DFT results

Crystal & Symmetry & Case & Functional & Remark & Result & lab value \\
\hline
Mg$_{2}$SeTe & I$\bar{4}$2d & - & r2SCAN meta-GGA & without LO-TO splitting & maximum zone-center phonon frequency (no LO-TO splitting) 306 cm⁻¹ & - \\
Hf2Ta3VC6 & P-3m1 & - & r2SCAN meta-GGA & - & calculated energy gap 0.00 eV & - \\
BaBeGeO$_{4}$ & Cm & - & r2SCAN meta-GGA & - & V/N 14.5 Å3/atom & - \\
YScAl2N4 & C2/m & +3% biaxial strain in the (001) plane & PBEsol on HSE06 bands + spin-orbit coupling & doubtful & electron mobility averaged over all directions at 300 K 287.2 cm² V⁻¹ s⁻¹; average electron mobility in the strained plane at 300 K 341.2 cm² V⁻¹ s⁻¹; electron mobility μ$_{e}$ normal to the strain plane at 300 K 179.2 cm² V⁻¹ s⁻¹; p-type carrier mobility at 300 K (orientational average) 182.4 cm² V⁻¹ s⁻¹; μ$_{h}$ (strain-plane average, 300 K) 222.3 cm² V⁻¹ s⁻¹; component of the hole mobility tensor normal to the strained plane at 300 K 102.7 cm² V⁻¹ s⁻¹ & - \\
NaLi4NBr2 & R-3m & - & MACE-MPA-0 (machine-learned potential) & without LO-TO splitting & maximum zone-center phonon frequency (no LO-TO splitting) 668 cm⁻¹ & - \\
NbCo$_{2}$Zn & Fm$\bar{3}$m & under biaxial strain of +2.4% in the (001) plane & r2SCAN meta-GGA & without LO-TO splitting & maximum zone-center phonon frequency (no LO-TO splitting) 233 cm⁻¹ & - \\
pyrochlore Lu2V2O7 & Fd-3m & at 12 GPa & HSE06 hybrid DFT & - & largest local spin magnetic moment μ$_{spin}$ 0.863 μB & Lu2V2O7 (Fd-3m) at ambient pressure: ordered moment = 0.95 μB (powder, for V, 5 K, SQUID saturation moment per V) \\
AuSn2In & P4/mmm & - & GGA-PBEsol & - & bulk modulus 70 GPa & - \\
Pd$_{2}$AuZn$_{3}$ & P4/mmm & - & LAK & - & V/N 15.6 Å3/atom & - \\
TiCu$_{2}$Pt & P4mm & - & DFT-LDA & doubtful: it includes the strain energy of another functional's geometry & formation energy -0.31 eV/atom & - \\
Y$_{2}$ScAlN$_{4}$ & R3m & - & vdW-DF3-opt1 & - & calculated energy gap 0.24 eV & - \\
Rh$_{2}$Cu$_{3}$ & R$\bar{3}$m & - & HSE06 hybrid DFT & - & bulk modulus 179 GPa & - \\